TiSiC2(11-20) surface (space group P3m1, #156), slab thickness = 9.7 Å; r2SCAN; theoretical band gap: 1.17 eV
boron nitride (space group Fmm2, #42), atomically thin sheet, 3 ML; non-SCC DFTB+LJ (tight binding); theoretical band gap: 3.79 eV [lab value: BN (hexagonal, trilayer, P63/mmc): band gap = 6.2 eV (few layers, doped, 3 layers, 4.7 K, scanning tunnelling spectroscopy)]
anatase titanium(IV) oxide(100) surface, slab thickness = 5.7 Å; HSEsol; theoretical band gap: 3.63 eV [lab value: bulk TiO2 (anatase, I41/amd): band gap = 3.3 eV (298 K, stated as direct)]
Ge4BiSb3Te10 (space group Pm, #6); PBE0 (remark: doubtful); theoretical band gap: 1.23 eV
SrCdSnH2 (space group P3m1), (11-20) surface, 14.2 Å film; HSE06; theoretical band gap: 0.64 eV
ReMgN2 (space group P6_3/mmc, #194); r2SCAN; theoretical band gap: 0.00 eV
zinc-blende Si0.5Ge0.5 (space group F-43m, #216); r2SCAN; theoretical band gap: 0.77 eV [lab value: Si0.5Ge0.5 (alloy, amorphous): optical gap = 1.45 eV (film, hydrogenated a-Si,Ge:H, about 50 at.% Ge, glow discharge, Tauc plot)]
ordered In0.4Ga0.4Al0.2Sb0.2As0.8 (space group Cm, #8); PBE; theoretical band gap: 0.00 eV
FeCo, film with its surfaces parallel to the (001) planes, parent-cubic {110} orientation, thickness of about 8 Å, with replacement of the outermost iron by ruthenium; LDA; theoretical band gap: 0.00 eV
NiZrSi2(010) surface (space group Pmn2_1, #31), slab thickness = 17.2 Å; PBEsol; theoretical band gap: 0.00 eV
SC16 aluminium arsenide(001) surface, slab thickness = 7.0 Å; HSE06@PBE; theoretical band gap: 2.37 eV [lab value: bulk AlAs (F-43m): band gap = 2.17 eV (indirect, approximate)]
CaGaGeH (space group P3m1), (11-20) surface, 4.2 Å film; HSE06@PBE; theoretical band gap: 1.00 eV
ordered Ge0.25Sn0.5Si0.25O2 (space group Pmmm, #47); HSE06@PBE; theoretical band gap: 2.90 eV
ordered W0.5Mo0.5SSe (space group Pm, #6); PBE+D3(BJ); theoretical band gap: 0.73 eV [lab value: W0.5Mo0.5SSe (alloy, P63/mmc): optical gap = 1.74 eV (nanostructure, UV-Vis absorbance)]
SrTaNO2 (space group Pmc21), (010) surface, 11.5 Å film; r2SCAN; theoretical band gap: 2.26 eV [lab value: bulk SrTaNO2 (I4/mcm): optical gap = 2.1 eV (powder, diffuse reflectance onset)]
Bi2Se(10-10) surface (space group P-3m1, #164), slab thickness = 7.2 Å; PBEsol; theoretical band gap: 0.00 eV
GeBi2Te4 (space group R-3m, #166); r2SCAN+rVV10; theoretical band gap: 0.89 eV [lab value: band gap = 0.18 eV]
ordered Hf0.25Zr0.25Ti0.5O2 (space group P1, #1); PBEsol; theoretical band gap: 2.90 eV
ordered Zn0.5Cd0.5In2S4 (space group F-43m, #216); HSE06@PBE; theoretical band gap: 2.07 eV
C (space group Fd-3m); PBE; theoretical band gap: 4.13 eV [lab value: band gap = 5.45 eV (diamond)]
ordered Ga0.6Al0.4P(010) surface (space group Cm, #8), slab thickness = 5.7 Å; HSE06@PBE; theoretical band gap: 1.12 eV
SiGe2N4 (space group P21/m); HSE06@PBE; theoretical band gap: 4.11 eV
HfSSe (space group P2/m, #10); PBE0@PBE; theoretical band gap: 1.86 eV
cubic cadmium(II) telluride (space group F-43m, #216); HSE06@PBE; theoretical band gap: 1.50 eV [lab value: band gap = 1.5 eV (single crystal, 300 K, photoacoustic absorption edge)]
tetragonal AGS(110) surface, slab thickness = 4.0 Å; LDA; theoretical band gap: 2.44 eV [lab value: bulk AgGaS2 (chalcopyrite, I-42d): band gap = 2.73 eV (300 K)]
Pb3Sr2 (space group P4/mbm, #127); r2SCAN+D3(BJ); theoretical band gap: 0.00 eV
dibismuth tritelluride (space group R-3m, #166), atomically thin sheet, 3 ML; LDA; theoretical band gap: 0.44 eV [lab value: Bi2Te3 (R-3m): band gap = 0.1 eV (film, 2 layers, Scanning tunnelling spectroscopy)]
hexagonal close-packed metallic rhodium(10-11) surface, slab thickness = 12.3 Å; PBEsol; theoretical band gap: 0.00 eV [lab value: bulk Rh (Fm-3m): band gap = 0 eV (a metal, no gap)]
clinopyroxene magnesium metagermanate(001) surface (space group C2/c, #15), slab thickness = 10.2 Å; HSE06; theoretical band gap: 4.18 eV [lab value: bulk MgGeO3 (Pbca): optical gap = 5.68 eV (polycrystal, 295 K, diffuse reflectance)]
barium disulfide(100) surface (space group Cmmm, #65), slab thickness = 4.3 Å; PBE; theoretical band gap: 1.74 eV [lab value: BaS2 (C2/c): band gap = 2.72 eV (nanostructure, diffuse reflectance)]
ordered AlP0.5As0.5(11-20) surface (space group R3m, #160), slab thickness = 3.9 Å; PBEsol; theoretical band gap: 2.02 eV
ordered Sn0.5Ge0.5S, atomically thin sheet; PBE; theoretical band gap: 1.65 eV